Task: estimate the SCAN result for TaCr6Ge6 (P6/mmm).
Answer: DOS near EF (about ±0.4 eV) 0.798 states/eV per atom

Task: estimate the OFR2 result for Zr8Cu2AsP (P4/m) (at 20 GPa).
Answer: DOS near EF (about ±0.4 eV) 0.773 states/eV per atom

Task: estimate the r2SCAN meta-GGA result for TiCr2AlC2 (P63/mmc) (+1% uniaxial strain along [0001]).
Answer: DOS near EF (about ±0.4 eV) 0.510 states/eV per atom, spin polarisation near the Fermi level 30.15 % and maximum local spin moment 1.552 Bohr magnetons

Q: What does r2SCAN meta-GGA give for In2Al2SeS3 (C2/m)?
A: The DOS near EF (about ±0.4 eV) is 0.063 states/eV per atom.

Task: estimate the r2SCAN meta-GGA result for Ba5Ga5Sn (P-6m2) (+1.2% biaxial strain in the (0001) plane).
Answer: DOS near EF (about ±0.4 eV) 0.360 states/eV per atom, energy relative to the unstrained structure 2.059 meV per atom and avg. in-plane stress (+ = tension) 0.652 GPa

Q: What does DFT-LDA give for Pd3NiAu2 (P4/mmm) (no spin)?
A: The DOS near EF (about ±0.4 eV) is 1.285 states/eV per atom.

Q: What does DFT-LDA give for Co2PtPd (P4/mmm) (no spin)?
A: The DOS near EF (about ±0.4 eV) is 2.125 states/eV per atom.

Task: estimate the r2SCAN meta-GGA result for Ba3MnSb2O6 (P-3m1) (at 6 GPa).
Answer: DOS near EF (about ±0.4 eV) 0.163 states/eV per atom, spin polarisation near the Fermi level 28.29 % and maximum local spin moment 4.297 Bohr magnetons

Q: What does GGA-PBEsol give for BaLaFeRuO6 (P-421m)?
A: The DOS near EF (about ±0.4 eV) is 0.444 states/eV per atom, the spin polarisation near the Fermi level is -40.64 %, the maximum local spin moment is 3.098 Bohr magnetons and the ΔE vs. I-4 order is -19.60 meV per atom.

Q: What does HSE06+D3(BJ) give for VWS3Se (P3m1) (at 8 GPa)?
A: The DOS near EF (about ±0.4 eV) is 0.094 states/eV per atom, the spin polarisation near the Fermi level is -36.44 % and the maximum local spin moment is 1.008 Bohr magnetons.

Q: What does HSE06 hybrid DFT give for Sr6AlGaO2 (I4/mmm)?
A: The DOS near EF (about ±0.4 eV) is 0.592 states/eV per atom.

Task: estimate the r2SCAN meta-GGA result for MnFe3Ni8 (Fmmm).
Answer: DOS near EF (about ±0.4 eV) 0.656 states/eV per atom, spin polarisation near the Fermi level -56.49 % and maximum local spin moment 3.639 Bohr magnetons

Q: What does optB88-vdW give for Nb4Ti4Ru4Al3Ga (P-43m)?
A: The DOS near EF (about ±0.4 eV) is 0.999 states/eV per atom, the spin polarisation near the Fermi level is 33.43 % and the maximum local spin moment is 0.969 Bohr magnetons.

Q: What does r2SCAN+D3(BJ) give for Pt5Se9Te (Cm) (-1.2% uniaxial strain along [001])?
A: The DOS near EF (about ±0.4 eV) is 0.251 states/eV per atom, the energy relative to the unstrained structure is 0.662 meV per atom and the uniaxial stress (tension positive) is -0.788 GPa.

Q: What does HSE12s give for CrGa12 (Im-3)?
A: The DOS near EF (about ±0.4 eV) is 0.282 states/eV per atom.

Q: What does r2SCAN meta-GGA give for TiCuAg (P6/mmm)?
A: The DOS near EF (about ±0.4 eV) is 0.708 states/eV per atom.

Q: What does GGA-PBEsol give for Sr3Sc2HfO9 (P-3m1)?
A: The DOS near EF (about ±0.4 eV) is 0.721 states/eV per atom.

Task: estimate the MS-B86bl result for MnAl (P4/mmm) (spins parallel).
Answer: DOS near EF (about ±0.4 eV) 0.524 states/eV per atom, spin polarisation near the Fermi level -43.63 % and maximum local spin moment 2.585 Bohr magnetons
Experiment gives MnAl (τ, P4/mmm) an ordered moment of 1.94 μB (for Mn).

Task: estimate the GGA-PBEsol result for Ti3ZrRu4 (C2/m).
Answer: DOS near EF (about ±0.4 eV) 0.326 states/eV per atom, Voigt–Reuss–Hill shear modulus 103.1 GPa, aggregate Young's modulus Y (VRH) 267.8 GPa, Voigt-Reuss-Hill Poisson ratio ν_VRH 0.298, longitudinal sound speed in the polycrystalline material 6.335 km s⁻¹ and transverse sound velocity vt of the polycrystalline aggregate 3.397 km s⁻¹

Task: estimate the r2SCAN+rVV10 result for Fe4CoNi15 (P4/mmm).
Answer: DOS near EF (about ±0.4 eV) 0.707 states/eV per atom, spin polarisation near the Fermi level -59.60 % and maximum local spin moment 3.216 Bohr magnetons

Q: What does r2SCAN meta-GGA give for CoPtAgAl3 (I4/mmm) (on the lattice of CoNiAgAl3)?
A: The DOS near EF (about ±0.4 eV) is 0.215 states/eV per atom, the spin polarisation near the Fermi level is 10.90 % and the maximum local spin moment is 1.196 Bohr magnetons.

Q: What does r2SCAN meta-GGA give for Au2CuAlTe4 (C2)?
A: The DOS near EF (about ±0.4 eV) is 0.530 states/eV per atom and the ΔE vs. I-42m order is 5.381 meV per atom.

Q: What does r2SCAN meta-GGA give for Ni12MgSi3 (P4/mmm)?
A: The DOS near EF (about ±0.4 eV) is 0.603 states/eV per atom, the spin polarisation near the Fermi level is -35.98 % and the maximum local spin moment is 0.461 Bohr magnetons.

Q: What does r2SCAN meta-GGA give for Co2FeSi (P4/mmm)?
A: The DOS near EF (about ±0.4 eV) is 0.504 states/eV per atom, the spin polarisation near the Fermi level is -36.61 % and the maximum local spin moment is 3.058 Bohr magnetons.
When Co2FeSi (L2_1 full Heusler, Fm-3m) is measured, the ordered moment is 2.6 μB (for Fe, 300 K, XMCD at L2).

Task: estimate the r2SCAN meta-GGA result for LaYRh2In4 (C2/m) (at 1.5 GPa).
Answer: DOS near EF (about ±0.4 eV) 0.465 states/eV per atom

Task: estimate the MS-PBEl result for Cu7S5SeTe (R3m) (at 12 GPa).
Answer: DOS near EF (about ±0.4 eV) 0.613 states/eV per atom

Q: What does GGA-PBEsol give for CrGeAl2 (I4/mmm) (+1.8% shear strain between [100] and [001])?
A: The DOS near EF (about ±0.4 eV) is 0.569 states/eV per atom, the maximum local spin moment is 2.051 Bohr magnetons, the energy relative to the unstrained structure is 0.705 meV per atom and the shear component of the stress tensor is 0.889 GPa.

Q: What does SG4 give for TiAu4 (Pnma) (+1.5% biaxial strain in the (001) plane, other dimensions held)?
A: The DOS near EF (about ±0.4 eV) is 0.474 states/eV per atom.

Task: estimate the GGA-PBEsol result for ZrCd2 (I41/amd).
Answer: DOS near EF (about ±0.4 eV) 0.872 states/eV per atom

Task: estimate the DFT-LDA result for TaWCo9Cu (R3m).
Answer: DOS near EF (about ±0.4 eV) 1.237 states/eV per atom, spin polarisation near the Fermi level -40.10 % and maximum local spin moment 1.246 Bohr magnetons

Task: estimate the optB86b-vdW result for cobalt(II) telluride (CoTe) (I-4m2).
Answer: DOS near EF (about ±0.4 eV) 1.199 states/eV per atom

Q: What does SG4 give for Zr2W3TiC6 (P4mm) (on the lattice of Ta2W3TiC6)?
A: The DOS near EF (about ±0.4 eV) is 0.350 states/eV per atom.